Calculated properties

compound	space group	system	functional	remark	compression modulus [GPa]	experiment
AlB2-type WB2	-	-	PET-OMat-S (machine-learned potential)	-	265	WB2 (P63/mmc): bulk modulus 349 GPa (powder, ultrasonic)
Fe3Co4Si	P4/mmm, No. 123	-	PET-OMat-S (machine-learned potential)	-	158	-
CaTa2O6	P4/mmm, No. 123	-	MACE-MPA-0 (machine-learned potential)	-	195	-
AgSc2CSn	P4/mmm	-	BEEF-vdW	-	91	-
W3TiC2Ge2	P3m1, No. 156	on the lattice of Nb3TiC2Ge2	r²SCAN	-	158	-
Ce2LiCuO2S2	P21/m, No. 11	-	SevenNet-l3i5 (machine-learned potential)	-	70	-
BaYCu2Ge2	P-3m1	-	PET-OMat-S (machine-learned potential)	-	62	-
Mo2IrCo	P4/mmm, No. 123	-	r²SCAN	-	302	-
C17H15NS4	P1, No. 1	-	rVV10	doubtful: the cell isn't fully relaxed	12	-
Fe3Pt4Al	Pmmm, No. 47	-	PBEsol	-	223	-
WRu2Co	Pmm2	-	SevenNet-l3i5 (machine-learned potential)	-	286	-
Ti2VAu	P42/mmc, No. 131	-	HSE06	-	170	-
Ti3VSi2N2	P-3m1, No. 164	-	PET-OMat-S (machine-learned potential)	-	187	-
LaPtPb2Si	I4mm, No. 107	-	PET-OMat-S (machine-learned potential)	-	70	-
Nb5W4Mo	P4/mmm	-	r²SCAN	-	238	-
Na8Ba2Bi3Sb	Pm, No. 6	-	PET-MAD-S 1.6 (machine-learned potential)	-	20	-
Cs2NaBi	P63/mmc	-	LDA	-	16	-
Nb3Zr3VBi2	P-62m, No. 189	-	PET-OMat-S (machine-learned potential)	-	106	-
ScAu2Ga7	I4/mmm, No. 139	-	SevenNet-0 (machine-learned potential)	-	68	-
ZrNb2WC4	C2/m, No. 12	-	SevenNet-l3i5 (machine-learned potential)	-	265	-
Ga5N2PAs2	Imm2, No. 44	-	PET-MAD-S 1.6 (machine-learned potential)	-	96	-
Ag5HCl4	I4/mmm, No. 139	-	PBEsol	-	42	-
GaBSi4As2	I-4, No. 82	-	PET-MAD-S 1.6 (machine-learned potential)	-	88	-
Al4SbSe3	I4/mmm, No. 139	-	PBEsol	-	72	-